DFT results

orthorhombic LaIr (space group Cmcm), (111) face by r2SCAN+rVV10 => workfunction 3.5 eV
wurtsalt ZnZrN₂, (11-20) face by HSE06, with the vacuum from r2SCAN+rVV10 => HSE06 ionisation potential (IP) 4.66 eV, depth of the HSE06 conduction band edge below the vacuum level at the most stable surface 1.38 eV
orthorhombic HoInCl₆ (space group F222) by r2SCAN+rVV10 (remark: 4f moments left out) => net magnetization 0.0 μB/atom
cubic dicalcium silicide by r2SCAN+rVV10 => net magnetization 0.0 μB/atom
(Zn, Ag)-codoped CuGaSe₂ (10^16 and 10^20.7 cm⁻³, respectively) annealed at 400 °C following growth at 950 °C with anion share 1, copper share 1 and a hydrogen partial pressure of 10^−2 bar by our DFT code (r2SCAN) => acceptor ionization energy 0.0408 eV
cubic Pb₂ZnTeO₆ (space group Fm-3m), (110) face by HSE06, with the vacuum from r2SCAN+rVV10 => HSE06 ionisation potential (IP) 7.25 eV, electron affinity χ calculated with HSE06 4.35 eV
monoclinic Pt₂PbBi₂Sb (space group Pm) by r2SCAN+rVV10 => formation energy per atom -0.3 eV/atom
cubic ordered Ba₀.₅Sr₀.₅ZrO₃ (space group Fm-3m) by r2SCAN+rVV10 => theoretical electronic band gap 3.8 eV
tetragonal Mo₂AlB₂ (space group P4/mbm) by r²SCAN => crystallographic density D_x 7.38 g/cm3, formation energy with respect to competing phases -2 meV per atom, cohesive energy 5.94 eV/atom, DOS(E_F) 0.45 per eV per atom
monoclinic Li₂Ac₃Rh₇ (space group Cm) by r²SCAN => mean atomic volume 19 Å³/atom
orthorhombic Cu₅Ga (space group Pmmn) by r²SCAN => mean atomic volume 12 Å³/atom
monoclinic HgCrO₂F₄ (space group C2) by HSE => theoretical electronic band gap 2.7 eV
tetragonal BaScSi (space group P4/nmm) by r2SCAN+rVV10 => formation energy per atom -0.6 eV/atom
fourfold-coordinated vacancy adjacent to one La dopant in polar HfO₂ at Δμ(O) = −4.5 eV by VASP (PBEsol, Makov-Payne) => energy depth of the first captured electron 1.50 eV, optical ionisation energy of the first captured electron 2.65 eV, U_eff 0.301 eV
F on strained Si(111) (ε = +1.2%) by VASP (PBE) (remark: counted from the hydrogen-terminated face) => induced surface stress Δσ_s -0.384 N/m
B1 scandium arsenide by GGA-PBE => mean atomic volume 21 Å³/atom [measured: volume = 20.39 Å³/atom (diffraction)]